We ran r2SCAN on Ca2Ir2Zn2B (I4/mmm) and found that its formation energy is -0.47 eV per atom.
We ran r2SCAN on CsHgF<sub>3</sub> (P6<sub>3</sub>/mmc) (ISPIN = 1) and found that its volume is 20.4 Å³ per atom. Experimentally, CsHgF3 (Pm-3m) has a volume of 19.09 Å³/atom (diffraction).
We ran r2SCAN on Sc<sub>2</sub>Ga<sub>3</sub> (Fdd2) and found that its formation energy is -0.64 eV per atom.
When Ba2CoWO6 (Fm-3m) is calculated with HSE06, the calculated least direct gap is 3.72 eV and the density is 7.65 g/cm³.